Simulation summary

Within PBEsol, the S_N defect in WC-type NbN (substituted fraction x = 1/18) is found to have a ΔE_sub of 2.1 eV.

Within PBEsol, the Br_Cl defect in cubic Rb2SbCl6 (Fm-3m) (substituted fraction x = 1/24) (remark: doubtful) is found to have a DOS within ~0.4 eV of EF of 0.243 states/eV per atom.

Within PET-OMat-S (machine-learned potential), tetragonal Zr2Co2BiSb (P-4m2) is found to have a ΔH_mix relative to ZrCoBi (F-43m) and ZrCoSb (F-43m) of 5.071 meV atom⁻¹.

a (11-20)-oriented trigonal ordered Sn0.25Si0.75 surface (P3m1) (4.0 Å layer with hydrogen surface passivation) was studied in PBEsol, where its electron affinity χ equals 2.8 eV.

A two-dimensional structure of brucite (MgH2O2) (N = 2 layers) was studied in rev-vdW-DF2, where its ionization potential equals 4.6 eV.

Within PBE+D3(BJ), SiGeN2O (P21) (remark: doubtful: it includes the strain energy of another functional's geometry) is found to have an E_form of -1.1 eV per atom.

A two-dimensional structure of hexagonal WS2 (P63/mmc) (N = 2 layers) was studied in rVV10, where its electron affinity χ equals 4.1 eV. Experimentally, WS2 (R3m) has an electron affinity of 3.62 eV (film, 1 layer, inverse photoemission with UPS).

A neutral Ti vacancy in ZrTiNO (R3m) (28-atom cell) was studied in PBEsol, where its DOS within ~0.4 eV of EF equals 0.366 states/eV per atom.

Within PBEsol, InSb (remark: doubtful: the k-mesh, or the interpolation on it, may be too coarse) is found to have a Hill shear modulus of 13.10 GPa, a VRH-averaged elastic modulus E of 35.64 GPa, an elastic stiffness constant C11 of 56.34 GPa, an elastic stiffness constant C12 of 35.76 GPa, an elastic stiffness constant C44 of 15.39 GPa and a Poisson's ratio νH in the Hill approximation of 0.361. Experimentally, it has a shear modulus of 22.1 GPa (isotropic average of measured elastic constants), a Young's modulus of 61.9 GPa (zincblende, isotropic polycrystal average), a C11 of 67.2 GPa (ZnS type, single crystal, adiabatic), a C12 of 38 GPa, a C44 of 31.1 GPa (cubic) and a Poisson's ratio of 0.27 (sphalerite).

Within LDA, the Cu_i⁰ defect in trigonal Sr2CaF6 (P-3m1) (36 atoms per supercell) is found to have a M_tot per cell of 1 Bohr magnetons and a largest single-site spin moment (m_max) of 0.285 Bohr magnetons.

Within r2SCAN, the Cd_Al defect in Cr2AlB2 MAB phase ((100) biaxial strain ε∥ = +1% (ordered-cell indexing), 1 of 5 sublattice sites) (remark: doubtful: it includes the strain energy of another functional's geometry) is found to have a ΔE_sub of 2.6 eV.

Within PBE, a (101) film of NiFe (about 10 Å thick ({111} on the underlying cubic axes), with Ru for the outermost Fe) is found to have a mean nearest-neighbour distance of 2.509 Å, a thickness t measured between outermost atomic centres of 8.339 Å and a substituent–host NN distance in the slab of 2.515 Å.

The (10-10) surface of Li2HCl (R-3m) (6.7 Å film) was studied in r2SCAN, where its calculated band gap equals 3.7 eV.

Within r2SCAN, Ni4SnSi3 (Pmm2) is found to have a DOS within ~0.4 eV of EF of 0.306 states/eV per atom.

The (110) surface of YSc2N3 (I4/mmm) (9.3 Å film) was studied in PBEsol, where its WF equals 3.3 eV.

A neutral Ni vacancy in Ru2RhNiAl4 (R-3m) (32-atom cell, from the pure elements) was studied in PBE, where its energy of formation equals 2.1 eV.

a (010)-oriented monoclinic Al2GeSiO7 surface (Cm) (film 11.8 angstroms in thickness) was studied in PBE, where its electron affinity χ equals 4.2 eV.

rhombohedral Sn2BiNbO6 (R3) was studied in rev-vdW-DF2, where its calculated band gap equals 2.0 eV.

Within PBEsol, a neutral C interstitial in NiAl7 (C2/m) (32-atom cell, from the pure elements) is found to have an energy of formation of 1.4 eV.

Within MACE-MPA-0+D3(BJ) (machine-learned potential), a two-dimensional structure of monoclinic ordered Zr0.5Ti0.5PCl (Pm) (1L) is found to have an energy of cleavage of 0.3 J/m2.

2H-MoSe2 was studied in r2SCAN+rVV10, where its unit-cell edge length a equals 3.309 Å and its cell length c equals 13.10 Å. Experiment gives MoSe2 (P63/mmc) a = 3.287, c = 12.929 Å (drysdallite).

Within vdW-DF-cx, a (010)-oriented orthorhombic Ga2AlAs3 surface (Imm2) (film 18.3 angstroms in thickness) is found to have an electron affinity χ of 4.2 eV.

The (010) surface of monoclinic HfO2 (P21/c) (5.2 Å film) was studied in PBE0@PBE, where its calculated minimum vertical band gap equals 4.196 eV. Measurements on bulk HfO2 (monoclinic, P21/c) find a smallest direct gap of 5.61 eV (powder, 300 K, diffuse reflectance).

The (001) surface of TiNiSi2 (Pmmn) (9.7 Å film) was studied in PW91, where its DOS within ~0.2 eV of EF equals 0.673 states/eV per atom.